Computed values

C8H8N2O2 in C2/c, at 1.5 GPa by HSE06+D3(BJ) => electron effective mass m* 1.76 m_e
trigonal Pt<sub>2</sub>ZrVS<sub>8</sub> in P3m1, under 0.5 GPa pressure by HSE06+D3(BJ) => computed E<sub>gap</sub> 0.00 eV
orthorhombic Co<sub>6</sub>RhRu in Pmm2 by MACE-MPA-0 (machine-learned potential) => modulus of rigidity (Hill average) 106.5 GPa, E<sub>VRH</sub> 273.1 GPa, Poisson's ratio ν<sub>H</sub> in the Hill approximation 0.282, v<sub>L</sub> (polycrystal) 6.003 km/s, S-wave velocity of the polycrystalline material 3.310 km/s, Debye temperature from elastic constants 481.0 K
ZnAlSbS in R3m by HSE06 => computed E<sub>gap</sub> 0.65 eV
post-perovskite MgGeO3 in Cmcm, -2% biaxial strain in the (100) plane by PET-OMAD-S (machine-learned potential) => E<sub>strain</sub> 10.78 meV/atom, ⟨σ<sub>∥</sub>⟩ (tension positive) -10.01 GPa
hexagonal CuNiPdY<sub>3</sub>Si<sub>3</sub> in P-6, +2.4% (0001) biaxial strain by PBEsol => density of states N(E) averaged over approximately E<sub>F</sub> ± 0.2 eV 0.329 states/eV per atom, E<sub>strain</sub> 9.273 meV/atom, ⟨σ<sub>∥</sub>⟩ (tension positive) 3.587 GPa
Co2Ga2Se5 in P-3m1, at 1.5 GPa by r²SCAN+rVV10 => V/N 19.9 Å^3/atom
Pb4MgSe2Te3 in I4mm by HSE06 => E<sub>f</sub> -0.59 eV atom⁻¹
orthorhombic ReW<sub>5</sub>Ta in Fmm2 by r²SCAN => theoretical density 19.08 g cm⁻³, mean NN distance 2.722 Å, cell parameter a 3.166 Å, cell parameter along the b axis 4.503 Å, c lattice constant 31.41 Å, mean distance between the rhenium site and the 8 closest atoms 2.729 Å
CdGa4P4S in R3m by PET-OMAD-S (machine-learned potential) (remark: without LO-TO splitting) => maximum zone-center phonon frequency (no LO-TO splitting) 368 cm^-1
C17H10FN3O2 in P-1, at 3 GPa by rVV10 => maximum first-shell F–neighbour separation r<sub>max</sub> 1.378 Å, volume change -12.06 %
HfTaSeTe3 in Pm by HSE06 => computed E<sub>gap</sub> 0.00 eV
rhombohedral Ir<sub>6</sub>WMoGe<sub>8</sub> in R3 by r²SCAN => cell parameter a 7.025 Å, c lattice constant 17.39 Å, theoretical density 13.50 g cm⁻³, mean NN distance 2.439 Å, smallest first-neighbour distance of iridium 2.421 Å, maximum first-shell Ir–neighbour separation r<sub>max</sub> 2.499 Å
TiMnTe8 in P422 by r²SCAN+rVV10 => net magnetization 0.36 μ_B/atom
cubic TlY<sub>3</sub> in Pm-3m by HSE06 => density of states N(E) averaged over approximately E<sub>F</sub> ± 0.2 eV 1.333 states/eV per atom, ⟨v<sub>F</sub>⟩ 2.615 10⁵ m/s
orthorhombic MgCd<sub>3</sub>S<sub>2</sub>Se<sub>2</sub> in Cmmm, uniaxial strain ε = +1% along [010] by PBEsol => computed E<sub>gap</sub> 0.00 eV
orthorhombic CoV<sub>11</sub> in Immm, uniaxial strain ε = +2.4% along [001] by LDA => density of states N(E) averaged over approximately E<sub>F</sub> ± 0.4 eV 1.308 states/eV per atom
UCuGa in P63/mmc by r²SCAN => density of states N(E) averaged over approximately E<sub>F</sub> ± 0.2 eV 0.925 states/eV per atom, degree of spin polarisation around E<sub>F</sub> 51.19 %, max. atomic spin moment m<sub>s</sub> 2.362 Bohr magnetons
trigonal Pt<sub>2</sub>HfS<sub>6</sub> in P-31m by HSE06+D3(BJ) => computed E<sub>gap</sub> 1.99 eV
tetragonal AuCdBa<sub>6</sub> in I4/mmm by PET-MAD-S 1.6 (machine-learned potential) => E<sub>f</sub> -0.28 eV atom⁻¹
tetragonal Ga<sub>3</sub>Mn<sub>2</sub> in P4/m, opposite spins on successive (001) layers by PBEsol => net magnetization 0.00 μ_B/atom
cubic dimanganese trioxide by MN15-L => net magnetization 1.60 μ_B/atom
orthorhombic Ag<sub>2</sub>Ca in Imma, -1% (001) biaxial strain by CHGNet 0.3.0 (machine-learned potential) => V/N 23.5 Å^3/atom; vs measured: unstrained Ag2Ca (Imma): volume 23.05 Å³/atom (diffraction)
alpha-elemental tantalum by LDA+SOC => V/N 17.2 Å^3/atom; vs measured: volume 18.06 Å³/atom (diffraction)
Al4PAs3 in Amm2 by rSCAN => V/N 22.2 Å^3/atom
CrPt4Au3 in I4/mmm by PBEsol => V/N 15.4 Å^3/atom
hexagonal GaMo<sub>4</sub>GeC<sub>2</sub> in P-6m2, uniaxial strain ε = -4.5% along [0001] by PBEsol => density of states N(E) averaged over approximately E<sub>F</sub> ± 0.2 eV 0.517 states/eV per atom, E<sub>strain</sub> 16.18 meV/atom, longitudinal stress in uniaxial tension (+) or compression (−) -8.034 GPa
rhombohedral CuLaO<sub>3</sub>, (0001) in-plane biaxial strain of +1%, no out-of-plane cell relaxation by PBEsol => density of states N(E) averaged over approximately E<sub>F</sub> ± 0.2 eV 0.273 states/eV per atom, E<sub>strain</sub> 2.166 meV/atom, ⟨σ<sub>∥</sub>⟩ (tension positive) 3.707 GPa
monoclinic Ni<sub>2</sub>Pd<sub>2</sub>TiZr<sub>2</sub>As<sub>4</sub> in Pm, -3% (001) biaxial strain by r²SCAN => maximum first-shell Ni–neighbour separation r<sub>max</sub> 2.846 Å, strain perpendicular to the (001) plane 2.604 %
orthorhombic Hg<sub>4</sub>CdSeTe<sub>4</sub> in Imm2, -1% (001) biaxial strain by r²SCAN => cell parameter a 4.547 Å, cell parameter along the b axis 22.71 Å, c lattice constant 6.566 Å, theoretical density 7.366 g cm⁻³, mean NN distance 2.766 Å, smallest first-neighbour distance of cadmium 2.688 Å
triclinic Ga<sub>2</sub>MgSe<sub>3</sub>Te in P1, P1 ordering, 50% unlike pairs by r²SCAN => V/N 27.3 Å^3/atom
orthorhombic Mo<sub>4</sub>W<sub>3</sub> in Fmm2 by PBEsol => E<sub>f</sub> 0.00 eV atom⁻¹